Calculated properties

At the PBEsol level, O8 Ti1 V3 [C2/m, No. 12] shows a lattice constant a of 9.101 Å, a lattice parameter b of 5.681 Å and a unit-cell parameter c of 4.552 Å.

At the r²SCAN level, Al substituting for Si in TiGeSi [F222] (1 in 12) shows a substitution energy of 0.12 eV.

At the optB88-vdW level, ordered Hf1.5Zr1.5CN2 [Pm, No. 6] shows a N(E) within ~0.4 eV of E_F of 0.271 states/eV per atom.

According to SevenNet-0 (machine-learned potential), hcp silver has an average volume per atom of 18.1 Å3/atom. In the lab, it shows a volume of 17.81 Å³/atom (diffraction).

At the PBE level, Co_{Ni} in pyrite-type nickel disulfide (1 of 8 replaced) shows a N(E) within ~0.4 eV of E_F of 0.728 states/eV per atom.

At the PBE level, neutral Vac_{Si} in low cristobalite (silica) (24-atom supercell, Si-rich conditions) shows an E_f of 15.38 eV.

According to r²SCAN, ordered Sn0.5Si0.5O2 [C222_1, No. 20] has a CBM effective mass of 0.54 m_0.

At the PBEsol level, Ge_{Sb} in Fe1 Sb2 Sc6 [P-62m, No. 189] (1 of 6 replaced) shows a N(E) within ~0.4 eV of E_F of 0.970 states/eV per atom.

At the r2SCAN+rVV10 level, the (001) surface of HfZr2CN2 [Immm] (14.7 Å film) shows an electron work function of 2.45 eV.

At the PBE level, a (110) slab of zincblende cadmium sulfide (t_film = 4.2 Å) shows an ionization potential of 6.01 eV. In experiments on CdS (phase not stated), the ionisation energy is 6.7 eV (single crystal, (110) face, 1x1 surface).

At the PBE level, the (11-20) surface of YSc2AlN4 [R3m] (7.9 Å film) shows an E_vac − E_CBM of 2.52 eV.

At the PBEsol level, neutral Vac_{Hg} in ordered Cd0.25Hg0.25Zn0.5S [P3m1, No. 156] (32-atom host supercell) shows a mean radial shift ⟨Δr⟩ of the defect's first neighbours (negative if inward) of -0.218 Å and a largest host-atom relaxation distance of 0.254 Å.

At the optB88-vdW level, Nb5 S2 Se2 [C2/m, No. 12] shows a N(E) within ~0.4 eV of E_F of 0.518 states/eV per atom.

According to PBEsol, a (001) slab of rocksalt zirconium nitride (t_film = 9.1 Å) has a surface energy σ of 1.66 J m-2.

At the PBEsol level, Ge1 Hf1 N4 O2 Si2 [P1, No. 1] (remark: doubtful: it includes the strain energy of another functional's geometry) shows a formation energy from the elements of -1.50 eV/atom.

At the rigid-ion Morse (force field) level, akimotoite (magnesium metasilicate) shows an average volume per atom of 9.3 Å3/atom. Measurements on MgSiO3 (R-3) find a volume of 8.75 Å³/atom (diffraction).